ordered MoSe1.25S0.25Te0.5 (space group P1) was studied in HSE06+D3(BJ), where its energy of formation equals -0.68 eV per atom.

O4WZn (space group P2/c) (-2% uniaxial strain along [010]) was studied in r2SCAN+SOC, where its energy relative to the unstrained cell equals 2.138 meV/atom and its uniaxial stress, positive in tension equals -3.186 GPa.

FeCr2S4 (space group C2/m) (at 12 GPa) was studied in PET-OMat-S (machine-learned potential), where its volume equals 12.7 Å³ per atom. Measurements on FeCr2S4 (Fd-3m) at ambient pressure find a volume of 17.83 Å³/atom (diffraction).

Within PBEsol, KLi2Sb (space group R3m) is found to have a mean electron mass of 0.18 electron masses.

CaWO4 (space group I41/a) (-2% uniaxial strain along [001]) was studied in HSE06, where its calculated band gap equals 5.82 eV.

F6LiSrZn (space group P312) (-0.75% biaxial strain in the (0001) plane) was studied in WC, where its lowest optical phonon at the zone centre (negative if imaginary) equals 84.50 cm⁻¹.

Within r2SCAN+D3(BJ), ordered Ge0.5SiSn0.5C (space group P3m1) is found to have an energy of formation of 0.44 eV per atom.

Within PBEsol, Ag5Hf (space group P4/mmm) is found to have a density of states within about 0.2 eV of the Fermi level of 0.525 states/eV per atom.

MgN2Zr (space group R-3m) (-3% biaxial strain in the (0001) plane) was studied in AM05, where its calculated smallest direct gap equals 1.655 eV.

Within PBEsol, In2O3S3Si2 (space group P1) (-2% uniaxial strain along [001]) is found to have a lowest optical phonon at the zone centre (negative if imaginary) of 57.89 cm⁻¹.

Within optB88-vdW, ordered In0.5Al0.25Ga0.25As0.5Sb0.5 (space group Pm) (remark: without LO-TO splitting) is found to have a top optical phonon of 314 cm⁻¹.

YRhAgZn (space group F-43m) was studied in optB88-vdW (remark: doubtful: it includes the strain energy of another functional's geometry), where its energy of formation equals -0.39 eV per atom.

InIrS (space group Pmn21) was studied in SOGGA, where its hole mass (harmonic mean over directions) equals 0.592 m_e, its shear modulus (Hill average) equals 73.46 GPa, its Young's modulus (Hill average) equals 187.6 GPa, its Poisson's ratio (Hill average) equals 0.277 and its longitudinal speed of sound in a polycrystal equals 4.750 km/s.

Ruddlesden-Popper Ba2O4Sn (space group I4/mmm) was studied in PET-OMAD-S (machine-learned potential), where its mean lattice thermal conductivity at 300 K equals 4.452 W/(m K), its lattice thermal conductivity across the c axis at 300 K equals 4.941 W/(m K), its lattice thermal conductivity along the c axis at 300 K equals 3.475 W/(m K) and its mean lattice thermal conductivity at 300 K with a single isotope of each element equals 4.470 W/(m K).

Within HSE06, Al (space group Fm-3m) is found to have a volume of 16.3 Å³ per atom. In the lab, Al (Fm-3m) shows a volume of 16.41 Å³/atom (diffraction).

CoB (space group Pnma) (+1.5% shear strain between [001] and [010]) was studied in r²SCAN, where its density of states within about 0.2 eV of the Fermi level equals 0.193 states/eV per atom, its energy relative to the unstrained cell equals 1.209 meV/atom and its shear stress equals 3.403 GPa.